Simulation summary

| Compound | Symmetry | Functional | Average volume per atom [A^3/atom] | measured |
|---|---|---|---|---|
| NaSbS2 | Pnma | DFT (PBE) | 25.8 | NaSbS2 (P-1): volume 23.95 Å³/atom (diffraction) |
| TlCo4S4 | Cmmm | r2SCAN meta-GGA | 19.9 | - |
| LiLuO2 | Pca2_1 | r2SCAN meta-GGA | 11.2 | - |
| CsHfF5 | Cmm2 | PBE0 | 17.5 | - |
| FeSnGe | P4/mbm | r2SCAN meta-GGA | 16.9 | - |
| KCoAsO4 | P6_3 | r2SCAN+U | 16.3 | - |
| Hf(OH)N | Pnma | r2SCAN+D4 | 10.4 | - |
| MnTiN2 | P4/mmm | r2SCAN meta-GGA | 9.4 | - |
| dolomite-type MgCd(CO3)2 | - | HSE06 hybrid DFT | 10.4 | volume 10.30 Å³/atom (diffraction) |
| Li2B2S5 | Fmm2 | r2SCAN meta-GGA | 20.3 | Li2B2S5 (Cmcm): volume 19.45 Å³/atom (diffraction) |
| CrThS3 | P21/m | r2SCAN meta-GGA | 20.9 | - |
| La2Th2O7 | P-4m2 | r2SCAN meta-GGA | 16.4 | - |
| TiWCo2Ge2 | I-42d | r2SCAN meta-GGA | 14.5 | - |
| Li5Sn2 | R-3m | DFT (PBE) | 18.1 | volume 18.37 Å³/atom (diffraction) |
| LiTaOF4 | C2 | r2SCAN+rVV10 | 12.8 | - |
| TcSi2 | I4/mmm | r2SCAN meta-GGA | 12.9 | - |
| Ti6Nb7Mo3Cu2 | P4mm | r2SCAN meta-GGA | 16.4 | - |
| LaMg3 | Pm-3m | r2SCAN meta-GGA | 28.3 | LaMg3 (Fm-3m): volume 26.16 Å³/atom (diffraction) |
| Cs3AuSe | Pnma | DFT (PBE) | 56.0 | - |
| YSc5Ni2 | Amm2 | DFT (PBE) | 21.7 | - |
| NaMnGe | P4/nmm | r2SCAN meta-GGA | 21.8 | - |
| sodium sulphide | P3m1 | r2SCAN meta-GGA | 22.7 | Na2S (Fm-3m): volume 23.39 Å³/atom (diffraction) |
| ytterbium orthophosphate | I4_1/amd | r2SCAN meta-GGA | 11.6 | volume 11.52 Å³/atom (diffraction) |
| defect chalcopyrite zinc gallium selenide | I-4 | DFT (PBE) | 25.0 | - |